Within r²SCAN, In2AlCrSe6 (space group C2/c) is found to have a formation enthalpy of -0.74 eV/atom.

orthorhombic F₆RbRhZn (space group Imma) was studied in r²SCAN, where its closest Zn–F contact distance equals 1.95 Å, its closest Rh–F contact distance equals 1.97 Å and its closest Rb–F contact distance equals 2.96 Å.

Within r²SCAN + spin-orbit coupling, cubic antiperovskite Ca₃NP is found to have an energy separation between the VBM and the split-off band of 0.031 eV, a SOC-induced valence-band spin splitting of 0.00 meV, a k-linear spin-splitting coefficient of the valence band of 0.00 eV Å, a conduction-band spin splitting of 0.00 meV and a linear spin-splitting coefficient of the conduction band of 0.00 eV Å.

rhombohedral Mn₃Ni₄Zn (space group R3̄m) was studied in r²SCAN, where its average volume per atom equals 12.2 Å^3/atom.

tetragonal As₂MnPd₇ (space group I4/mmm) was studied in r²SCAN, where its spontaneous magnetization equals 0.34 T and its P(EF) equals 18 %.

Within r²SCAN+rVV10 shifted to the HSE06 gap, orthorhombic BeCl₃Rb (space group Cmc2₁) is found to have a n (E ∥ a, λ = 589 nm) of 1.67, a refractive index at 589 nm for light polarized along b of 1.65 and a n (E ∥ c, λ = 589 nm) of 1.66.

Lu15ScO24 (space group C2) was studied in r²SCAN, where its closest Sc–O contact distance equals 2.12 Å and its closest Lu–O contact distance equals 2.18 Å.

orthorhombic BiLiO₂ (space group Ibam) was studied in r²SCAN+rVV10, where its average atomic basin volume of lithium from Bader analysis equals 3.0 Å³, its average atomic basin volume of bismuth from Bader analysis equals 20.7 Å³ and its average atomic basin volume of oxygen from Bader analysis equals 16.1 Å³.

Within HSE, tetragonal AsCaMg₂N (space group P4/mmm) is found to have a theoretical direct band gap of 0.62 eV and a theoretical band gap with SOC of 0.54 eV.

langbeinite-type Cs₂Mo₃Ni₂O₁₂ was studied in r²SCAN+U, where its bulk modulus B equals 50 GPa.

Within r²SCAN+rVV10, triclinic C₁₂H₁₃O₉Rb (space group P1̄) is found to have a linear pressure coefficient of Eg of -73.2 meV/GPa, a theoretical band gap volume deformation potential of 1.51 eV, a theoretical direct band gap deformation potential ∂Eg,dir/∂ln V of 1.38 eV and an incompressibility K of 20.7 GPa.

orthorhombic Au₄Cu₈In (space group Pmm2) was studied in r²SCAN, where its theoretical band gap with SOC equals 0.00 eV.

orthorhombic Cl₃CuFTl₂ (space group Cmmm) was studied in r²SCAN, where its me* equals 8.20 m_e.

Within r²SCAN, monoclinic Ca₃InSn₃ (space group C2/m) is found to have a ρλ along the worst axis of 66.9 ×10⁻¹⁶ Ω m².

monoclinic Cl₄Cs₂O₂Pu (space group C2/m) was studied in r²SCAN+U, where its average atomic basin volume of cesium from Bader analysis equals 38.7 Å³, its average atomic basin volume of plutonium from Bader analysis equals 15.8 Å³, its average atomic basin volume of oxygen from Bader analysis equals 19.6 Å³ and its average atomic basin volume of chlorine from Bader analysis equals 34.2 Å³.

monoclinic O₄TiV (space group P2₁/c) was studied in r²SCAN+U, where its me* along b equals 2.1 m_e, its effective electron mass at 10° to the c direction equals 4.8 m_e and its electron effective mass at 10° from the normal to the bc plane equals 17 m_e.

Within r²SCAN, YNiHf2N4 (space group Cmcm) is found to have an average atomic basin volume of yttrium from Bader analysis of 12.8 Å³, an average atomic basin volume of nickel from Bader analysis of 9.8 Å³, an average atomic basin volume of hafnium from Bader analysis of 10.5 Å³ and an average atomic basin volume of nitrogen from Bader analysis of 12.8 Å³.

Experimentally, GdO4V (I41/amd) has a bulk modulus of 114.6 GPa (powder, ultrasonic measurements). zircon-type GdO₄V was studied in r²SCAN, where its linear pressure coefficient of Eg equals 7.6 meV/GPa, its theoretical band gap volume deformation potential equals -1.00 eV, its theoretical direct band gap deformation potential ∂Eg,dir/∂ln V equals -1.00 eV, its d ln M/d ln V equals 0.01 and its incompressibility K equals 132 GPa.

Within r²SCAN, orthorhombic IrO₄PbTl (space group Imma) is found to have a ρλ along the worst axis of 222 ×10⁻¹⁶ Ω m².

monoclinic Cl₃SZr (space group P2/c) was studied in r²SCAN+rVV10, where its magnitude of the S quadrupole coupling constant equals 34.8 MHz and its highest S NQR frequency equals 17.4 MHz.

PaIrPd2 (space group P4/mmm) was studied in r²SCAN, where its CIELAB lightness L* equals 77, its CIE 1976 a* coordinate equals 0.00, its CIELAB b* equals 3 and its C*ab equals 3.

orthorhombic Hf₃Ni₂Sc (space group Pmc2₁) was studied in r²SCAN, where its N(EF) with SOC equals 0.50 per eV per atom and its SOC-corrected cohesive energy equals 5.55 eV/atom.

orthorhombic AgGa₂GeSr (space group Imm2) was studied in r²SCAN, where its imaginary part of the interband dielectric function at 3 eV equals 15 and its imaginary part of the interband dielectric function at 5 eV equals 5.6.

Within r²SCAN+U, triclinic FeO₆Sr₂Te (space group P1̄) is found to have a tellurium electric field gradient (Vzz) of 5.19 ×10²¹ V/m² and an electric field gradient asymmetry η at the tellurium nucleus of 0.06.